DFT results

Compound & Symmetry & Case & Theory & Remark & E$_{vac}$ − E$_{VBM}$ [eV] & experimental value \\
\hline
orthorhombic ordered Sn$_{0.5}$Ge$_{0.5}$O$_2$ & Pmn2$_1$ & (010) surface, t$_{film}$ = 9.3 Å & HSE06@PBE & - & 9.5 & - \\
alpha-cristobalite germanium dioxide & P4$_1$2$_1$2 & (001) surface, t$_{film}$ = 9.1 Å & SCAN & - & 8.5 & - \\
tetragonal zirconia & - & (100) surface, t$_{film}$ = 10.9 Å & HSE03 & doubtful: the cells may differ in a second way, such as a distortion that only some of them made, so their differences needn't come from the stated change & 6.8 & - \\
Sn2Ge3Se2Te3 & Cm & (010) surface, 6.3 Å film & PBE & - & 4.4 & - \\
2H-germanium carbide & - & (10$\bar{1}$0) surface, H-passivated thin film, t = 11.3 Å & HSE06@PBE & - & 4.9 & - \\
rhombohedral TiSiC$_2$ & R3m & (11$\bar{2}$0) surface, t$_{film}$ = 9.5 Å & MS2 & - & 4.3 & - \\
rhombohedral CdCl$_2$ (cadmium chloride) & R$\bar{3}$m & free-standing 2D crystal, 5-layer & HSE06@PBE & - & 8.9 & - \\
AuBr (gold(I) bromide) & - & free-standing 2D crystal & LDA & - & 5.2 & - \\
monoclinic ordered Ga$_{0.5}$Al$_{0.5}$N & Cm & (010) surface, t$_{film}$ = 7.9 Å & PBE+D3 & - & 5.6 & - \\
ScSbSTe2 & R3m & sheet, 1 layer & PBE+D3(BJ) & doubtful & 4.0 & - \\
rhombohedral Sb$_2$S$_3$ (antimony trisulfide) & R$\bar{3}$m & free-standing 2D crystal, 1 ML & HSE06@PBE & - & 6.1 & - \\
α-Ga2O3 & R-3c & (0001) surface, 9.1 Å film & PBE+D3(BJ) & - & 6.8 & - \\
orthorhombic ordered Sc$_{0.6}$Al$_{0.4}$N & Immm & (001) surface, t$_{film}$ = 22.8 Å & SCAN & - & 3.2 & - \\
wurtzite cadmium selenide & P6$_3$mc & (10$\bar{1}$0) surface, t$_{film}$ = 3.7 Å & rVV10 & - & 5.5 & CdSe (P63mc): ionisation energy 6.62 eV (photoemission) \\
InGaO$_3$ II & - & (10$\bar{1}$0) surface, t$_{film}$ = 11.5 Å & HSE06 & - & 7.0 & - \\
Ca2SnO4 & Pbam & (010) surface, 14.5 Å film & PBEsol & - & 5.1 & - \\
GeSb2Se2Te2 & R3m & sheet, 2 layers & rev-vdW-DF2 & doubtful & 4.9 & - \\
rock-salt SnSe & Fm-3m & (001) surface, 12.0 Å film & r2SCAN & - & 4.3 & SnSe (orthorhombic (GeS-type, Pnma)): ionisation energy 4.92 eV ((100) face, XPS secondary cut-off) \\
GeS (germanium monosulfide) & - & Pb$_\text{Ge}$ in a sheet, 1 out of 16 & HSE06@PBE & doubtful & 5.5 & - \\
γ-gallium selenide & - & free-standing 2D crystal, 1 ML & HSE06@PBE & - & 6.3 & GaSe (phase not stated): ionisation energy 5.4 eV \\
zinc-blende ZnO & - & (110) surface, t$_{film}$ = 8.2 Å & PBE+D4 & - & 6.0 & ZnO (P63mc): ionisation energy 7.47 eV (valence band maximum relative to vacuum) \\
trigonal GeC$_5$ & P3m1 & (11$\bar{2}$0) surface, t$_{film}$ = 5.5 Å & r2SCAN & - & 5.0 & - \\
V2MoO8 & Cm & sheet, 1 layer & r2SCAN+rVV10 & doubtful & 8.7 & - \\
monoclinic LiBiCl$_4$ & C2/m & free-standing 2D crystal, 3-layer & PBEsol+D3(BJ) & - & 7.4 & - \\
Al4PAs3 & Cm & (010) surface, 7.9 Å film & LDA & - & 5.8 & - \\
ordered Sb$_2$S$_{1.5}$Te$_{1.5}$ & - & free-standing 2D crystal & r2SCAN+D3(BJ) & - & 5.4 & - \\
rhombohedral In$_3$Al$_2$P$_3$As$_2$ & R3m & (11$\bar{2}$0) surface, t$_{film}$ = 8.2 Å & PBEsol+D3(BJ) & - & 5.4 & - \\
SrZnPF & P4/nmm & (100) surface, 6.1 Å film & PBE0@PBE & - & 4.7 & - \\
ordered Cs$_{0.5}$K$_{0.5}$Br & - & (11$\bar{2}$0)-oriented film, t ≈ 7 Å, outermost Cs atoms replaced with Tl & PBEsol & - & 5.7 & - \\
rutile (titanium dioxide) & - & (110) surface, t$_{film}$ = 6.4 Å & PBE & - & 7.5 & ionisation energy 8.2 eV ((110) face) \\
rutile-type silica & - & (100) surface, t$_{film}$ = 10.6 Å & HSE06@PBE & - & 10.0 & SiO2 (amorphous): ionisation energy 9.4 eV \\
Bi$_3$SbTe$_6$ & - & free-standing 2D crystal & r2SCAN & - & 5.5 & - \\